Formula  Space group  Case  measured  Theory  Volume [Å³/atom]
YScMnNiIr  C2  -  -  DFT (r2SCAN)  18.3
TiTaCr  Imma  -  -  DFT (r2SCAN)  16.3
V2Os2H3  Pbam  -  -  DFT (r2SCAN)  8.5
La3MoAs5  P63/m  -  -  DFT (r2SCAN)  23.5
Sn2VO4  P42/mbc  -  -  DFT (r2SCAN)  14.9
Ba3RhSe5  P21/c  -  -  DFT (r2SCAN)  31.3
Na2BeB2O5  P21  -  Na2BeB2O5 (C2/c): volume = 10.51 Å³/atom (293 K, diffraction)  DFT (r2SCAN)  9.4
Al2NbVTe6  P-1  -  -  r2SCAN+rVV10  28.8
Cu2Zn2O3  P2  -  -  DFT (r2SCAN)  12.2
NbGe3  Cmce  non-spin-polarized  -  DFT (r2SCAN)  18.6
MgPdSb2  P63mc  no spin  -  r2SCAN+rVV10  22.9
Ca3Al2As4  Pnnm  -  -  r2SCAN+rVV10  23.7